First-principles data

TM run on SnPbLa2O6 (R-3) finished: electron effective mass = 0.94 m₀
WC run on Zn2NiRh (Fm-3m) finished: density of states within about 0.2 eV of the Fermi energy = 0.351 states/eV per atom, mean Fermi velocity ⟨v_F⟩ = 5.433 10⁵ m/s
PET-OMat-S (machine-learned potential) run on Al4In3P4As3 (R3m), external pressure of 2 GPa finished: V/N = 23.6 Å3/atom
BEEF-vdW run on GaTi4Si (I422) finished: density of states within about 0.2 eV of the Fermi energy = 0.925 states/eV per atom
MVS run on AlGa2Te3 (C2/m), +2.4% [010] uniaxial strain finished: calculated bandgap = 1.84 eV
PBEsol run on Bi2EuLi3S6 (C2/m) finished: ⟨d⟩ from the Li site to its 6 NNs = 2.698 Å
GFN1-xTB (tight binding) run on wurtzite InP (P6_3mc), +1.5% [1-100] uniaxial strain finished: V/N = 26.9 Å3/atom [experiment: unstrained InP (F-43m): volume = 25.27 Å³/atom (diffraction)]
r2SCAN run on ordered Ba0.5Ca0.5Au (P4/mmm) finished: lattice parameter along the a axis = 3.823 Å, c = 7.524 Å, calculated density = 8.629 g/cc, average nearest-neighbor distance = 3.211 Å
PBEsol run on ordered Cs0.5RbK0.5S (P-4m2) finished: formation enthalpy = -1.04 eV atom⁻¹
r2SCAN run on Bi3AuO6 (P2/m) finished: frequency of the lowest Γ-point optical mode (negative values denote imaginary frequencies) = 23.07 1/cm
PBEsol run on PdLaBa2O6 (Fm-3m) finished: V/N = 15.3 Å3/atom
HSE06 run on In3AgLa2 (P3m1), external pressure of 6 GPa finished: frequency of the lowest Γ-point optical mode (negative values denote imaginary frequencies) = 87.82 1/cm
LAK run on ordered Hg0.25Zn0.75Se0.25Te0.5S0.25 (Pm) (remark: doubtful: it includes the strain energy of another functional's geometry) finished: excess enthalpy over a mechanical mixture of Pmm2 HgZn3SeTe3 and Pmm2 HgZn3SeS3 = 20.48 meV per atom
PET-OMat-S (machine-learned potential) run on Mg3BN3 (P4/mmm), initially P4/mmm finished: isotropic shear modulus μ (Hill approximation) = 54.75 GPa, Young's modulus (Voigt–Reuss–Hill average) = 141.0 GPa, elastic stiffness coefficient c11 = 243.6 GPa, elastic stiffness coefficient c12 = 27.91 GPa, elastic stiffness coefficient c13 = 56.56 GPa, elastic stiffness coefficient c33 = 226.8 GPa
PBEsol run on Mg2Al3InSe8 (R-3m) finished: electron effective mass = 0.27 m₀
r2SCAN run on Ag2PdY3 (P4/mmm), external pressure of 1.5 GPa finished: volumetric change = -1.798 %
revTPSS run on AgPd4Sr (F-43m) finished: formation enthalpy = -0.25 eV atom⁻¹
r2SCAN run on AuAlSrS3 (Cmcm) finished: frequency of the lowest Γ-point optical mode (negative values denote imaginary frequencies) = -91.14 1/cm
PBEsol run on V5Si (R-3m), in the unit cell of Ti5Si finished: average nearest-neighbor distance = 2.658 Å, V-site bond distance averaged over the first neighbor shell = 2.840 Å
r2SCAN run on SnCd2Hg2Se5 (I-4m2) finished: V/N = 30.8 Å3/atom
HSE06 run on Zn2PdBa (R-3m), +1.2% biaxial strain parallel to (0001) finished: calculated bandgap = 0.00 eV
r2SCAN run on ordered Mg0.5Zn0.5Lu (P4/mmm), in the unit cell of MgLa2Zn finished: resistivity–mean free path product in the basal plane = 14.42 10⁻¹⁶ Ω m², ρλ figure of merit for c-axis transport = 17.06 10⁻¹⁶ Ω m²
WC run on SiC (P4_2/mnm), under biaxial strain of +1.6% in the (001) plane, other dimensions fixed finished: total energy per atom referenced to zero strain = 7.417 meV per atom, average in-plane normal stress (+ tensile, − compressive) = 7.520 GPa
SCAN+rVV10 run on ordered Sn1.5Ge1.5Pb (R3m) finished: calculated bandgap = 0.00 eV